Crystal, Symmetry, System, Method, Result, measured
γ-CMo, P-6m2, at 15 gigapascals, r2SCAN, resistivity at 300 K 7 μΩ cm, "CMo (fcc, Fm-3m) at ambient pressure: resistivity 49 μΩ cm"
L12 TiPd3, Pm-3m, +1.6% uniaxial strain along [001], SevenNet-0 (machine-learned potential), "energy relative to the unstrained cell 1.197 meV/atom; uniaxial stress, positive in tension 1.597 GPa", -
hexagonal B2Mg, -, uniaxial strain ε = -0.5% along [11-20], RPBE, volume 10 Å³/atom, unstrained B2Mg (P6/mmm): volume 9.68 Å³/atom (diffraction)
Na2IBr, P4/mmm, -, PBEsol, transverse speed of sound in a polycrystal 1.699 km/s; elastic Debye temperature 181.6 K, -
CsAuBr3, I4/mmm, on the lattice of CsAuI3, r2SCAN+D4, calculated band gap 1.2 eV, "unstrained CsAuBr3 (distorted perovskite, I4/mmm): optical gap 1.6 eV (optical reflectivity)"
AlGaSb2, P-4m2, -, PBEsol, density 4.890 g/cm³; mean distance to the nearest neighbour 2.655 Å; lattice constant a 4.341 Å; lattice constant c 6.131 Å; mean distance from the Sb site to its 4 nearest neighbours 2.657 Å, -
AgScSe2, P-3m1, +1.5% biaxial strain parallel to (0001), PET-OMAD-S (machine-learned potential), volume 21 Å³/atom, -
B2NAs, P-4m2, +1% biaxial strain in the (100) plane, PBE+D3(BJ), "energy relative to the unstrained cell 2.861 meV/atom; mean in-plane stress, positive in tension 5.017 GPa", -